We ran PBEsol on Si_Al in Ag2AlSe4Te (P1, no. 1) (on 1 of 4 sublattice sites) and found that its substitution energy is 0.54 eV.
We ran r²SCAN+D4 on AtCl3 (Cmc2_1, no. 36) and found that its calculated widest gap near the Fermi level is 1.574 eV and its calculated gap between filled and empty levels is 1.574 eV.
When Li2MnO6Te (C2, no. 5) is calculated with mBEEF, the largest spin moment on one atom is 2.797 μB.
We ran PBEsol on the (0001) surface of Tb2O3 (P-3m1) (5.8 Å film) and found that its surface energy is 0.88 J/m2.
We ran PBEsol on CoRu2 (P-3m1, no. 164) and found that its net magnetic moment is 0.28 μB/atom.
When Pb substituting for Al (site 2 of 3) in Ti4TaAl5 (P4/mmm) (1 in 20) is calculated with PBEsol, the density of states within about 0.4 eV of the Fermi level is 0.792 states/eV per atom.
In the lab, bulk Pb0.8Sn0.2S (alloy, Pnma) shows a band gap of 1.22 eV (295 K, diffuse reflectance). We ran HSE06 on a (11-20)-oriented surface of Pb4S5Sn (R-3m, no. 166) (8.3 Å thick film) and found that its calculated band gap is 1.60 eV.
When Re_Zr in reidite (O4SiZr) (I4_1/a, no. 88) (on 1 of 8 sublattice sites) is calculated with r²SCAN, the substitution energy is 9.77 eV.